Calculated properties

YLiSi(10-10) slab (P-62m), 6.0 Å film; PBEsol; ionization energy 3.07 eV
ordered ZnS0.75Se0.25(010) slab (Cm), 5.9 Å film; LDA; ionization energy 6.22 eV
ordered Sc0.6In0.2Al0.2N(110) slab (I4mm), 6.7 Å film; PBEsol; ionization energy 3.91 eV
rutile titanium dioxide(100) slab, 9.2 Å film; PBEsol; ionization energy 7.69 eV; vs lab value: TiO2 (P42/mnm): ionisation energy 8.2 eV ((110) face)
HfNI (R-3m), sheet, 1 layer; LDA; ionization energy 5.22 eV
ordered Al0.25In0.75Se (P1), sheet, 4 layers; r2SCAN+D4 (remark: doubtful); ionization energy 5.59 eV
MoSSe, N substituting for S in a sheet, under +1% of biaxial strain in its plane, 1 in 12; HSE06 (remark: doubtful); ionization energy 5.43 eV
α-Ga2O3 (R-3c), (0001) surface, 6.7 Å film; BLYP; ionization energy 6.95 eV
ordered Si0.5Ge0.5(010) slab (Cm), 6.0 Å film, hydrogen-capped; HSEsol; ionization energy 5.22 eV
scheelite zirconium germanate(001) slab, 10.5 Å film; HSE06@PBE; ionization energy 8.81 eV
A-type lutetium oxide(0001) slab, 11.5 Å film; revPBE+D3; ionization energy 6.17 eV
ordered AgCl0.6Br0.4(100) slab (Immm), 7.8 Å film; LDA; ionization energy 5.89 eV